DFT results

Measurements on TiNb2Mo (alloy, Im-3m) find a Debye temperature of 322 K (calorimetric, T^3 term of low-temperature heat capacity). According to LDA, TiNb₂Mo (No. 225) has a C44 of 24.27 GPa, a ν_H of 0.410, a longitudinal wave velocity of the polycrystalline aggregate of 5.368 km/s, a polycrystalline transverse sound velocity of 2.101 km/s and a Θ_D (elastic) of 280.7 K. According to PET-MAD-S 1.6 (machine-learned potential), Mg₃Cd₂HgS₆ (No. 156) has a C44 of 15.42 GPa, a ν_H of 0.365, a longitudinal wave velocity of the polycrystalline aggregate of 4.530 km/s, a polycrystalline transverse sound velocity of 2.088 km/s and a Θ_D (elastic) of 242.2 K. At the PBEsol level, ZrNiCuIn (No. 216) shows a C44 of 80.59 GPa, a ν_H of 0.325, a longitudinal wave velocity of the polycrystalline aggregate of 5.035 km/s, a polycrystalline transverse sound velocity of 2.565 km/s and a Θ_D (elastic) of 343.2 K. According to r2SCAN, PtPdNi₄ (No. 216) has a C44 of 18.18 GPa, a largest atomic spin magnetic moment of 0.796 μ_B, a ν_H of 0.435, a longitudinal wave velocity of the polycrystalline aggregate of 4.537 km/s, a polycrystalline transverse sound velocity of 1.534 km/s and a Θ_D (elastic) of 226.3 K. At the HISS level, Sn₃Si₂ (No. 141) shows a C44 of 49.58 GPa, a ν_H of 0.236, a theoretical Vickers hardness (H_v, empirical model) of 6.302 GPa, a longitudinal wave velocity of the polycrystalline aggregate of 4.965 km/s, a polycrystalline transverse sound velocity of 2.919 km/s and a Θ_D (elastic) of 317.4 K. At the SevenNet-l3i5 (machine-learned potential) level, Sr3Sc2O6 (I4/mmm) shows a C44 of 44.60 GPa, a ν_H of 0.294, a longitudinal wave velocity of the polycrystalline aggregate of 6.092 km/s, a polycrystalline transverse sound velocity of 3.289 km/s and a Θ_D (elastic) of 438.9 K. At the Stillinger-Weber (force field) level, Zn₃STe₂ (No. 156) shows a C44 of 25.58 GPa, a ν_H of 0.329, a longitudinal wave velocity of the polycrystalline aggregate of 4.889 km/s, a polycrystalline transverse sound velocity of 2.468 km/s and a Θ_D (elastic) of 279.9 K. According to MACE-MPA-0 (machine-learned potential), InAl₂BAs₄ (No. 160) has a C44 of 23.09 GPa, a ν_H of 0.333, a theoretical Vickers hardness (H_v, empirical model) of 4.063 GPa, a longitudinal wave velocity of the polycrystalline aggregate of 4.948 km/s, a polycrystalline transverse sound velocity of 2.479 km/s and a Θ_D (elastic) of 292.3 K.